Crystal  Symmetry  System  Theory  Remark  Result  experimental value
Ti4N  Pm-3m  -  hybrid DFT (HSE06)  doubtful: it includes the strain energy of another functional's geometry  formation enthalpy -0.80 eV/atom  -
AgIrSr2C  P4/mmm  -  MACE-MPA-0 (machine-learned potential)  -  atomic volume 24.2 A^3/atom  -
ordered ScRhTe0.75S0.25  P-43m  -  rev-vdW-DF2  doubtful: it includes the strain energy of another functional's geometry  formation enthalpy -0.97 eV/atom  -
HfTi2Au2NiAl3  Amm2  -  AM05  -  N(E) within ~0.2 eV of E_F 0.521 states/eV per atom  -
Ga5N2As2Sb  R3m  under biaxial strain of -1% in the (0001) plane  DFT-PBEsol  doubtful: differences from other cells or methods may come from unequal k-meshes, smearings or other settings  frequency of the lowest Γ-point optical mode (negative values denote imaginary frequencies) 32.98 cm-1  -
SnAuY  P63mc  -  MACE-MPA-0 (machine-learned potential)  -  atomic volume 24.1 A^3/atom  volume 22.87 Å³/atom (diffraction)
ordered Ga0.8Al0.2As0.2Sb0.8  R3m  -  DFT-PBEsol  -  N(E) within ~0.2 eV of E_F 0.035 states/eV per atom  -
Cu2Ba2STeSe  Cm  -  DFT-PBEsol  -  atomic volume 24.9 A^3/atom  -